{"formula": "tetragonal NiMo", "sg": "#123", "xc": "GGA-PBE", "theoretical density [g/cm3]": 9.576, "⟨dNN⟩ [Å]": 2.554, "lattice parameter a [Å]": 2.636, "unit-cell parameter c [Å]": 11.57, "first-shell ⟨d⟩ at the Ni site [Å]": 2.607}
{"formula": "Li4TaBiNb2O12", "sg": "R3", "case": "-3% uniaxial strain along [0001]", "xc": "SevenNet-l3i5 (machine-learned potential)", "strain energy [meV per atom]": 5.164, "uniaxial tensile stress (negative in compression) [GPa]": -4.816}
{"formula": "L12 Al3Sc", "sg": "#221", "case": "(001)-plane biaxial strain: -0.75%", "xc": "GGA-PBE", "lowest optical-branch frequency at the BZ center (negative for an imaginary mode) [cm-1]": 232.4}
{"formula": "rhombohedral Zr3Ge3N8", "sg": "#166", "xc": "GGA-PBEsol", "theoretical energy band gap [eV]": 0.00}
{"formula": "trigonal PbGe2C", "sg": "#156", "case": "(0001)-plane biaxial strain: -3%", "xc": "optB88-vdW", "near-Fermi-level density of states (DOS, window half-width ≈ 0.2 eV) [states/eV per atom]": 0.427, "Fermi velocity averaged over the Fermi surface [10⁵ m/s]": 5.836}
{"formula": "orthorhombic CoMoB", "sg": "#62", "case": "(010)-plane biaxial strain: -0.5%", "xc": "LAK", "near-Fermi-level density of states (DOS, window half-width ≈ 0.4 eV) [states/eV per atom]": 0.460}
{"formula": "tetragonal NbN", "sg": "#109", "case": "(100)-plane biaxial strain: -2%", "xc": "PET-OMat-S (machine-learned potential)", "volume per atom [Å^3/atom]": 10.8, "experimental value": "unstrained NbN (Fm-3m): volume 10.52 Å³/atom (diffraction)"}
{"formula": "NiVO3", "sg": "Cmcm", "xc": "GGA-PBEsol", "remark": "doubtful", "theoretical energy band gap [eV]": 0.00}
{"formula": "TaNbTiVO8", "sg": "Cm", "xc": "GGA-PBE", "theoretical energy band gap [eV]": 0.00}
{"formula": "tetragonal AlScO3", "sg": "#140", "xc": "r²SCAN", "remark": "doubtful: it includes the strain energy of another functional's geometry", "formation energy from the elements [eV per atom]": -3.44}
{"formula": "Bi2SnTe4", "case": "2D sheet", "xc": "GGA-PBEsol", "E_vac − E_CBM [eV]": 4.38}
{"formula": "rhombohedral Co3Ge2S2", "sg": "#166", "case": "uniaxial strain ε = +2.4% along [0001]", "xc": "GGA-PBEsol", "volume per atom [Å^3/atom]": 13.3}
{"formula": "zinc-blende ZrC", "sg": "#216", "xc": "HSE06", "theoretical energy band gap [eV]": 0.83}
{"formula": "tetragonal Al2Ga4P3Sb3", "sg": "#115", "xc": "WC", "theoretical minimum direct energy gap [eV]": 0.184}
{"formula": "Ir4In5Ga3", "sg": "P-43m", "xc": "GGA-PBEsol", "volume per atom [Å^3/atom]": 19.6}
{"formula": "WMoO6", "case": "sheet, -2% biaxial strain in its plane", "xc": "rVV10", "remark": "doubtful", "ionization energy [eV]": 8.82}